Computed values

As$_2$Br$_2$SeTe [Cm] by r²SCAN+D3(BJ) => electronic DOS in a window of about ±0.4 eV centered on the Fermi energy 0.198 states/eV per atom
GeO$_6$Si$_2$ [C222], -1.6% biaxial strain in the (001) plane by HSE06@PBE => theoretical bandgap 6.65 eV
AlIrLu [P-62m] by PET-OMat-S (machine-learned potential) => compression modulus 125 GPa
FeSn2 [Fddd] by HSEsol => net magnetic moment μ 0.82 μB/atom
Fe5Pt4Ni [P4/mmm], -1.5% uniaxial strain along [001] by BEEF-vdW => net magnetic moment μ 1.62 μB/atom
AlCuMg$_2$Te$_4$ [I-42m] by WC => theoretical bandgap 1.41 eV
V4PbC2As [P-6m2] by HSE => E$_f$ -0.47 eV atom⁻¹
Ni$_3$P$_4$PdTi$_2$Zr [Pm], +3% biaxial strain in the (001) plane by r²SCAN => electronic DOS in a window of about ±0.4 eV centered on the Fermi energy 0.420 states/eV per atom, strain energy per atom 20.17 meV atom⁻¹, mean in-plane stress (negative in compression) 7.434 GPa
ZnGeAs2 [P-4m2] by PBEsol+D3 => average volume per atom 21.9 Å3/atom [observed: ZnGeAs2 (I-42d): volume 22.40 Å³/atom (diffraction)]
Cr$_2$CuPd [P4/mmm] by HSE12 (remark: doubtful: it relaxed to a cell whose proportions differ from the given one's by over 8%) => electronic DOS in a window of about ±0.4 eV centered on the Fermi energy 0.362 states/eV per atom, max. atomic spin moment m$_s$ 4.002 μ_B
Ir$_2$LaSn$_2$ [I4/mmm] by HSE => electronic DOS in a window of about ±0.2 eV centered on the Fermi energy 0.293 states/eV per atom, Hill-averaged shear modulus G$_H$ 64.24 GPa, modulus of elasticity (Hill average) 164.8 GPa, C$_{11}$ 197.5 GPa, C$_{12}$ 98.11 GPa, C$_{13}$ 86.43 GPa
Ta3CoBi [P21/m] by HSE => average volume per atom 18.3 Å3/atom
C$_6$H$_8$I$_4$Hg$_2$N$_2$ [P-1], at 4 GPa by SCAN+rVV10 => theoretical bandgap 1.78 eV
NbMo2Pt2Al4 [C222], at 4 GPa by HSE12s+SOC => electronic DOS in a window of about ±0.2 eV centered on the Fermi energy 0.559 states/eV per atom
FeMnNiPd [Pmmm] by GGA-PBEsol => electronic DOS in a window of about ±0.4 eV centered on the Fermi energy 0.906 states/eV per atom, max. atomic spin moment m$_s$ 3.172 μ_B
ordered LaMg$_3$Si$_{0.5}$Ge$_{0.5}$ [Amm2] by r²SCAN+SOC => theoretical bandgap 0.00 eV
ordered HgS$_{0.25}$Se$_{0.25}$Te$_{0.5}$ [I-4], +2.4% biaxial strain in the (100) plane by N12 => strain energy per atom 4.085 meV atom⁻¹, mean in-plane stress (negative in compression) 0.894 GPa
Sc2FeVO6 [R3], -2.4% biaxial strain in the (0001) plane by PET-OMat-S (machine-learned potential) => strain energy per atom 14.23 meV atom⁻¹, mean in-plane stress (negative in compression) -8.474 GPa
AuGaSc [P-62m] by PET-OMAD-S (machine-learned potential) (remark: without LO-TO splitting) => highest optical phonon frequency at Γ 246 1/cm
C$_2$CrLa [Amm2] by PET-OMat-S (machine-learned potential) => average volume per atom 14.5 Å3/atom
Co2Hf3Si4 [C2/m] by GGA-PBEsol => average volume per atom 14.6 Å3/atom
Pb$_5$S$_6$Sn [P2/m], at 4.5 GPa by GGA-PBEsol => average volume per atom 23.7 Å3/atom
C5H4N2O2 [P21/m], at 4 GPa by r²SCAN+D3(BJ) => minimum optical phonon frequency ω$_{min}$ at the Γ point (imaginary modes negative) 57.66 1/cm
C$_2$FeSc [Amm2], +0.8% biaxial strain in the (001) plane by MACE-MPA-0 (machine-learned potential) => strain energy per atom 1.307 meV atom⁻¹, mean in-plane stress (negative in compression) 2.461 GPa
C$_6$Ir$_2$Mg [Cmmm] by MACE-MPA-0 (machine-learned potential) => average volume per atom 12.9 Å3/atom
MnZnZr$_2$ [P4/mmm], at 5 GPa by r²SCAN => electronic DOS in a window of about ±0.2 eV centered on the Fermi energy 0.724 states/eV per atom, mean magnitude of the group velocity on the Fermi surface 3.480 10⁵ m/s
BaYFe2O5 [P4/mmm] by OFR2 (remark: not the ground state) => net magnetic moment μ 0.90 μB/atom
Cu$_3$P [Pm-3m] by TASK => theoretical minimum direct energy gap 0.918 eV
Al$_2$NiPt [Pm-3m] by MN15-L => theoretical bandgap 0.00 eV
Ta$_3$Ti$_2$W$_3$ [Immm], at 12 GPa by HSE => theoretical bandgap 0.00 eV
ordered AlAs$_{0.75}$Sb$_{0.25}$ [I2$_1$2$_1$2$_1$] by MACE-MPA-0+D3(BJ) (machine-learned potential) => E$_f$ -0.32 eV atom⁻¹
CCo$_6$Hf$_2$ [Fm-3m], spins alternating (111) planes by GGA-PBEsol => average volume per atom 11.2 Å3/atom